First-principles data

compound  symmetry  functional  remark  calculated band gap E<sub>g</sub> [eV]  experimental value
CaLu2O4  Pnma  HSE06 hybrid DFT  -  5.34  -
tetragonal Mn3 Pd1  P-4m2, No. 115  r2SCAN meta-GGA  -  0.00  -
monoclinic As2 O8 Sn1 Sr1  C2/m, No. 12  HSE06 hybrid DFT  -  4.64  -
rhombohedral Pt2 S3  R-3m, No. 166  HSE06 hybrid DFT  -  0.00  -
cubic O7 Pb2 Y2  Fd-3m, No. 227  HSE06 hybrid DFT  -  2.32  -
BaLaCuSe3  Pnma  r2SCAN meta-GGA  -  1.43  -
triclinic Br4 Fe1 Mg1  P-1, No. 2  r2SCAN+U  -  3.22  -
cubic Mo  Im-3m, No. 229  r2SCAN meta-GGA  -  0.00  band gap = 0 eV (a metal, no gap)
rhombohedral Al1 Ga1 O3  R-3, No. 148  HSE06 hybrid DFT  -  6.04  Al1 Ga1 O3 (alloy, R-3c): band gap = 6.45 eV (film, XPS energy-loss onset)
MgAl2SiN4  I-42m  TASK  -  4.59  -
tetragonal Ba1 Li2 O4 Pb1  I-42m, No. 121  PBE0  -  3.95  -
orthorhombic B2 C6 Ca1  Amm2, No. 38  HSE06 hybrid DFT  -  0.94  -
trigonal N3 Ta1 Zn2  P31m, No. 157  HSE06 hybrid DFT  -  2.77  N3 Ta1 Zn2 (alloy, P63mc): band gap = 2.4 eV (film, UV-Vis absorption)
CdIn4Sb4S  R3m  HSE06 hybrid DFT  without spin-orbit coupling  0.29  -
tetragonal Cd1 Hg2 Mg1 Te4  I-42m, No. 121  HSE06 hybrid DFT  -  1.06  -
BaLu2Te4  Pnma  HSE06 hybrid DFT  -  1.40  -